When TiO2 (space group Pnma, #62) ((010) plane strained biaxially by +1%) is calculated with GFN1-xTB (tight binding) (remark: doubtful: it relaxed to a cell whose proportions differ from the given one's by over 8%), the energy difference ΔE with respect to the unstrained lattice is 1.208 meV atom⁻¹ and the mean in-plane normal stress in the tension-positive convention is 1.390 GPa.
We ran DFT-PBE on Zr3NiSi4 (space group Pm) (at 7.5 GPa) and found that its electronic density of states at the Fermi level N(EF) is 0.557 states/eV per atom.
We ran DFT-PBE on LaAuTi2O6 (space group P4/mmm) and found that its compression modulus is 185 GPa.
We ran PW91 on PbCaF4 (space group R-3m, #166) and found that its mh* (harmonic average over directions) is 4.553 m₀.
We ran DFT-PBEsol on AuInSn2 (space group P4mm, #99) ((001) plane strained biaxially by +1%) and found that its lattice parameter c is 7.998 Å, its mass density is 9.773 g/cm^3, its average nearest-neighbor distance ⟨dNN⟩ is 3.040 Å, its minimum first-shell coordination distance d_min of Au is 2.958 Å, its longest Au–X distance (X = first-shell neighbor) is 3.421 Å and its strain along the (001) plane normal is -1.746 %.
We ran DFT-PBEsol on YInAlN3 (space group P3m1, #156) and found that its calculated minimum direct energy gap is 1.909 eV.
When MoNiP2 (space group P-3m1, #164) ((0001) plane strained biaxially by -0.8%) is calculated with MACE-MPA-0 (machine-learned potential), the energy difference ΔE with respect to the unstrained lattice is 1.269 meV atom⁻¹ and the mean in-plane normal stress in the tension-positive convention is -1.937 GPa.
We ran DFT-PBEsol on CuSe (space group F-43m, #216) and found that its formation enthalpy is -0.1 eV per atom. In the lab, CuSe (α, P63/mmc) shows a formation enthalpy of -39.5 kJ/mol (298.15 K, direct synthesis calorimetry).
When hexagonal InN ([1-100] axis strained uniaxially by +0.75%) is calculated with LAK, the mean atomic volume is 16 Å3/atom. Experiment gives unstrained InN (P63mc) a volume of 15.39 Å³/atom (diffraction).
We ran DFT-PBEsol on TiNbO4 (space group Pmn21, #31) ((100) plane strained biaxially by -2.4%) and found that its longest O–X distance (X = first-shell neighbor) is 2.043 Å and its strain along the (100) plane normal is 2.170 %.
When Ta2WMo3 (space group Amm2, #38) (applied [001]–[100] shear of +4.5%) is calculated with DFT-r2SCAN, the near-Fermi-level density of states (DOS, window half-width ≈ 0.2 eV) is 0.485 states/eV per atom, the energy difference ΔE with respect to the unstrained lattice is 12.16 meV atom⁻¹ and the σ_shear is 5.245 GPa.
We ran SevenNet-0 (machine-learned potential) on FePtPdNi (space group Pmmm, #47) and found that its compression modulus is 146 GPa.